Calculated properties

Formula & Space group & Theory & Remark & Result & experimental value \\
\hline
skutterudite P12PrRu4 & - & OFR2 & 4f moments left out & magnetic moment 0.00 μ_B/atom & - \\
aluminum arsenide & - & r2SCAN0 & - & isotropic modulus of rigidity 47.5 GPa; isotropic Young's modulus 119 GPa; ν (polycrystalline) 0.254; elastic modulus C11 124 GPa; elastic modulus C12 58.9 GPa; elastic modulus C13 58.9 GPa & shear modulus 44 GPa, Young's modulus 116 GPa, Poisson's ratio 0.26 (zincblende), C11 120.5 GPa (cubic, 298 K), C12 57.2 GPa (zinc blende, 300 K) \\
CdI2-type cobalt bromide & - & PBE+U & - & high-frequency dielectric constant 3.80 & - \\
zircon-type erbium orthovanadate & - & BLYP & - & bulk modulus 126 GPa & bulk modulus 134 GPa (single crystal, single-crystal XRD in helium) \\
Fe7C3 & Pnma & GGA-PBE & - & unit cell dimension a 4.514 Å; b 6.849 Å; c 11.719 Å & a = 4.537, b = 6.892, c = 11.913 Å (diffraction, on the paper's own axes) \\
GaMo4S8 & F-43m & r2SCAN0 & - & computed Eg 1.75 eV & - \\
antifluorite sodium selenide & Fm-3m & r2SCAN+rVV10 & - & cohesive energy 2.91 eV/atom & cohesive energy 2.72 eV per atom (heats of formation) \\
Heusler GaHfPd2 & - & GGA-PBE & - & magnetic moment 0.00 μ_B/atom & - \\